{"compound": "tetragonal PbYPS", "space_group": "P4/mmm", "system": "neutral native S interstitial (S_i), 32-atom cell", "method": "DFT-PBEsol", "max. displacement of host atoms [Å]": 0.425}
{"compound": "orthorhombic Ta2O5", "space_group": "Pmmn", "system": "(010) facet, 13.1 Å film", "method": "DFT-PBEsol", "theoretical lowest direct band-gap energy E_dir [eV]": 2.063, "measured": "bulk Ta2O5 (Amm2): band gap = 4.0 eV (powder, diffuse reflectance)"}
{"compound": "Sn6ZnMgO8", "system": "two-dimensional structure", "method": "DFT-PBEsol", "remark": "doubtful", "ionization potential [eV]": 5.42}
{"compound": "gamma-GaSe", "space_group": "R3m", "method": "HSE06@PBE", "theoretical lowest direct band-gap energy E_dir [eV]": 1.688, "measured": "band gap = 2.1 eV (Photoluminescence)"}
{"compound": "CuPt-ordered Ga2AsSb", "space_group": "R3m", "system": "Ge-for-As substitution (GeAs), 1 in 7", "method": "DFT-PBEsol", "energy of substitution [eV]": 0.69}
{"compound": "tetragonal PbSn3In4", "space_group": "I-42m", "system": "Bi-for-Pb substitution (BiPb), 1 in 4", "method": "DFT-PBE", "remark": "doubtful: it includes the strain energy of another functional's geometry", "energy of substitution [eV]": -0.15}
{"compound": "Mo4GaS8", "space_group": "F-43m", "system": "(001) surface, 9.7 Å film", "method": "SevenNet-0 (machine-learned potential)", "surface formation energy [J/m²]": 0.34}
{"compound": "tetragonal PdHf2", "space_group": "I4/mmm", "method": "BLYP", "DOS near EF (about ±0.2 eV) [states/eV per atom]": 0.625, "mean magnitude of the group velocity on the Fermi surface [10⁵ m/s]": 4.666}